{"compound": "cadmium(II) sulfide", "space_group": "R3m", "system": "(11-20) surface plane, 8.2-Å-thick slab", "method": "GAM", "electron affinity (EA) [eV]": 4.1, "expt.": "CdS (P63mc): electron affinity 4.8 eV (single crystal, photoemission)"}
{"compound": "monoclinic V6C5", "space_group": "C2/m", "system": "(110) surface, 12.5 Å film", "method": "HSE06 hybrid DFT", "theoretical band gap [eV]": 0.0, "expt.": "bulk V6C5 (phase not stated): band gap 0 eV (metallic, no gap)"}
{"compound": "Sn3Ge5C2", "space_group": "Imm2", "method": "MS-B86bl", "DOS within ~0.2 eV of EF [states/eV per atom]": 0.159}
{"compound": "NbTa2TiC4", "space_group": "I-4m2", "method": "PET-OMat-S (machine-learned potential)", "remark": "without LO-TO splitting", "top zone-centre optical mode [cm^-1]": 634}
{"compound": "NiPtAl", "space_group": "Pnma", "method": "DFT-LDA", "DOS within ~0.4 eV of EF [states/eV per atom]": 0.463}
{"compound": "Y5BSe4", "space_group": "I4/m", "system": "neutral Y vacancy (V_Y) (next to 2 B and 4 Se), 40-atom simulation cell, with respect to the elemental phases", "method": "DFT (PBEsol)", "E_form [eV]": 3.5}
{"compound": "HgCu2GeSe2Te2", "space_group": "Fmm2", "system": "(110) surface plane, 14.9-Å-thick slab", "method": "r2SCAN+SOC", "remark": "doubtful: it includes the strain energy of another functional's geometry", "E_surf [J m-2]": 0.4}
{"compound": "Zn2Pt2Ti", "space_group": "C2/m", "system": "(001) surface plane, 4.4-Å-thick slab", "method": "PBEsol+DMFT", "largest long-lived d-shell local moment in the paramagnetic state [μ_B]": 0.240, "largest instantaneous d-shell moment m_inst [μ_B]": 1.582, "mass enhancement m*/m": 1.143}